Simulation summary

compound & space group & system & functional & result & expt. \\
\hline
ordered Hf$_{0.5}$Zr$_{0.5}$RhSb & R3m & - & HSEsol & computed minimum direct band gap 2.082 eV & - \\
PtPdIn & C2/m & - & DFT-r2SCAN & lowest Γ-point phonon frequency excluding acoustic modes (imaginary reported as negative) 69.15 cm-1 & - \\
Na3Ag2AuF6 & C2/m & +1.6% biaxial strain in the (001) plane & DFT (LDA) & computed bandgap energy 1.92 eV & - \\
FeSi2 & Fm-3m & +1% biaxial strain in the (111) plane & DFT-PBEsol & cell volume per atom 12.9 Å³ per atom & unstrained FeSi2 (P4/mmm): volume = 12.47 Å³/atom (diffraction) \\
theta-Al$_{2}$O$_{3}$ & - & external pressure of 4.5 GPa & DFT-r2SCAN & a-axis length 11.69 Å; unit-cell edge length b 2.890 Å; unit-cell edge length c 5.589 Å; crystal density 3.698 g/cm³; ⟨d$_{NN}$⟩ 1.775 Å; shortest O nearest-neighbour distance 1.745 Å & Al2O3 (C2/m): a = 11.854, b = 2.904, c = 5.622 Å (neutron powder diffraction, on the paper's own axes); Al2O3 (θ, C2/m) at ambient pressure: density = 3.69 g/cm³ \\
MgMnPt$_{2}$ & Pmmm & external pressure of 3 GPa & DFT-r2SCAN & magnetic moment per atom 0.00 μ_B/atom & - \\
SrMgTi2O6 & Fm-3m & - & rigid-ion Morse (force field) & cell volume per atom 11.6 Å³ per atom & - \\
ordered Ga$_{0.5}$Al$_{0.5}$P & R3m & (0001)-plane biaxial strain: +1.5% & GFN1-xTB (tight binding) & strain energy 4.554 meV/atom; direction-averaged in-plane stress σ$_{ip}$ (positive for tension) 2.171 GPa & - \\
Rh$_{2}$AgZn$_{3}$ & Cmmm & - & DFT-r2SCAN & a-axis length 4.227 Å; unit-cell edge length b 12.73 Å; unit-cell edge length c 3.097 Å; crystal density 10.16 g/cm³; ⟨d$_{NN}$⟩ 2.579 Å & - \\
Ti$_{2}$CrMn$_{2}$Fe & C2/m & - & DFT-PBEsol & aggregate compressional wave velocity V$_{P}$ 6.652 km/s; speed of sound (shear waves, polycrystal) 3.282 km/s; Θ$_{D}$ (elastic) 474.3 K & - \\
TaMoAs$_{2}$ & Imm2 & - & DFT-r2SCAN & density of states N(E) averaged over approximately E$_{F}$ ± 0.2 eV 0.336 states/eV per atom; mean Fermi velocity ⟨v$_{F}$⟩ 4.885 10⁵ m/s; Drude plasma energy ħω_p averaged over directions 3.662 eV; ρ × λ (directional average) 19.22 10⁻¹⁶ Ω m² & - \\
CdZnTe2 & R3m & - & PBEsol+D3(BJ) & cell volume per atom 29.9 Å³ per atom & - \\
InGa2Sb3 & Cmc21 & - & PET-MAD-S 1.6 (machine-learned potential) & lowest Γ-point phonon frequency excluding acoustic modes (imaginary reported as negative) 36.33 cm-1; direction-averaged lattice contribution to the thermal conductivity at 300 K 12.25 W m⁻¹ K⁻¹; lattice thermal conductivity (κ$_{xx}$ + κ$_{yy}$ + κ$_{zz}$)/3 at 300 K with one isotope per element 12.35 W m⁻¹ K⁻¹ & - \\
ZnAlSbTe & R3m & - & PET-OMAD-S+D3(BJ) (machine-learned potential) & incompressibility 54 GPa & - \\
CeIr & P63/mmc & - & PET-OMat-S (machine-learned potential) & E$_{form}$ -0.80 eV/atom & - \\
LiNbO$_{3}$ & P$\bar{1}$ & - & DFT-r2SCAN & E$_{form}$ -2.75 eV/atom & LiNbO3 (R3c): formation enthalpy = -1338 kJ/mol \\